DFT results

* AlIn3N4 (space group Amm2): r²SCAN conduction-band effective mass 0.12 m_0
* La2Lu2SiGeO (space group Cmmm, No. 65): SevenNet-l3i5 (machine-learned potential) bulk modulus K 95 GPa
* Lu2CoGa8 (space group P4/mmm, No. 123): GGA-PBEsol formation energy from the elements -0.51 eV/atom
* Co4ZnGa3 (space group R-3m, No. 166): HSE03 electronic density of states near the Fermi level (within about 0.2 eV) 0.204 states/eV per atom
* YRh2GaPb (space group P4/nmm, No. 129): r²SCAN bulk modulus K 116 GPa
* Ti3VC2P2 (space group P-3m1, No. 164), ε_[0001] = +2.4%, uniaxial: MACE-MPA-0 (machine-learned potential) cell volume per atom 12.2 Å³ per atom
* La4MoSbSe2 (space group P2/m): r²SCAN electronic density of states near the Fermi level (within about 0.2 eV) 0.430 states/eV per atom, spin polarization ratio near the Fermi energy -55.39 %, largest local magnetic moment (spin contribution) 0.968 Bohr magnetons
* Hf3Zr2TaN6 (space group P3m1, No. 156): r²SCAN c33 570.8 GPa, c44 131.0 GPa, Poisson's ratio (Voigt–Reuss–Hill average) 0.248, isotropic aggregate VP 6.578 km s⁻¹, transverse elastic wave velocity in the polycrystal 3.807 km s⁻¹, Debye temperature ΘD from the average sound velocity 556.4 K
* Ru8Si (space group I4/mmm): MACE-MPA-0 (machine-learned potential) cell volume per atom 13.8 Å³ per atom
* silver gallium ditelluride (space group I-42d, No. 122), ε_[110] = -1%, uniaxial: r²SCAN cell volume per atom 30.5 Å³ per atom [expt.: unstrained AgGaTe2 (I-42d): volume = 29.51 Å³/atom (diffraction)]
* TaCr2InB4 (space group Pmmm, No. 47): PET-OMat-S (machine-learned potential) polycrystalline shear modulus in the Voigt-Reuss-Hill approximation 83.74 GPa, Hill Young's modulus EH 216.4 GPa, Poisson's ratio (Voigt–Reuss–Hill average) 0.292, isotropic aggregate VP 5.689 km s⁻¹, transverse elastic wave velocity in the polycrystal 3.082 km s⁻¹, Debye temperature ΘD from the average sound velocity 468.6 K
* Tl8Al (space group I4/mmm, No. 139), at the lattice parameters of In8Al: r²SCAN electronic density of states near the Fermi level (within about 0.2 eV) 0.406 states/eV per atom
* C6H7FO3 (space group P1, No. 1), pressure: 4 GPa: HSE06+D3 cell volume per atom 7.1 Å³ per atom [expt.: C6H7FO3 (P1) at ambient pressure: volume = 8.39 Å³/atom (150 K, diffraction)]
* Sn2Si7C (space group R3m, No. 160): revTPSS theoretical band gap 0.00 eV
* Sr2Ag2ZrSe4S (space group Cm, No. 8): SevenNet-0 (machine-learned potential) cell volume per atom 25.4 Å³ per atom
* HfFeRhTl (space group F-43m, No. 216): MACE-MPA-0 (machine-learned potential) cell volume per atom 16.6 Å³ per atom
* ordered MnGa0.25Al0.75 (space group Pmmm, No. 47), ferromagnetic: r²SCAN magnetization M 1.36 μ_B/atom
* GaAl6NAs6 (space group Cm), -2.4% uniaxial strain along [100]: MACE-MPA-0 (machine-learned potential) cell volume per atom 21.1 Å³ per atom
* magnesium aluminium oxide (space group Cmce, No. 64): LAK (remark: doubtful) harmonic average of the effective mass of holes over crystal directions 1.725 m_0
* NaBiHf2O6 (space group C2/m): HSE conduction-band effective mass 1.53 m_0
* Li6PO5I (space group F-43m, No. 216), +1% (001) biaxial strain: MS0 conduction-band effective mass 0.53 m_0
* RuCuAl3 (space group I4mm, No. 107), +6.75% shear deformation between [110] and [001]: WC (remark: doubtful) shear component of the stress tensor 7.114 GPa
* YSc2Pb4 (space group Immm): GGA-PBEsol crystallographic density Dx 8.879 g/cc, nearest-neighbor distance averaged over all atoms 3.072 Å, lattice parameter a 3.930 Å, cell length b 4.449 Å, c 21.56 Å, Pb-site bond distance averaged over the first neighbor shell 3.063 Å
* Ti2TaCu3 (space group Cmmm, No. 65): GGA-PBEsol cell volume per atom 13.9 Å³ per atom
* Ba2ZnAg3Sn4 (space group P-4m2, No. 115): BEEF-vdW electronic density of states near the Fermi level (within about 0.2 eV) 0.467 states/eV per atom
* TaZn3 (space group P-6m2, No. 187): r²SCAN c13 71.70 GPa, c33 222.3 GPa, c44 65.96 GPa, Poisson's ratio (Voigt–Reuss–Hill average) 0.339, isotropic aggregate VP 4.180 km s⁻¹, transverse elastic wave velocity in the polycrystal 2.063 km s⁻¹
* NbAu2Co (space group P4/mmm), on the lattice of NbIr2Co: DFT-LDA magnetization M 0.00 μ_B/atom
* InBNSb (space group P3m1): r2SCAN+rVV10 cell volume per atom 17.5 Å³ per atom
* Hf3Nb4N7 (space group R-3m), at 6 GPa: SOGGA theoretical band gap 0.00 eV
* Y3ScGa2Se6 (space group Cm, No. 8), +1.6% (100) biaxial strain: HSE electronic density of states near the Fermi level (within about 0.4 eV) 0.399 states/eV per atom, strain energy Es 3.858 meV atom⁻¹, mean in-plane normal stress in the tension-positive convention 1.578 GPa
* trihafnium tetranitride (space group Pnma, No. 62): GGA-PBEsol bulk modulus K 220 GPa [expt.: Hf3N4 (cubic (c-Hf3N4), I-43d): bulk modulus = 227 GPa]
* C4H8N10O8 (space group P-1, No. 2), +3% (001) biaxial strain: r2SCAN+D3(BJ) cell volume per atom 9.7 Å³ per atom [expt.: unstrained C4H8N10O8 (P-1): volume = 9.79 Å³/atom (296 K, diffraction)]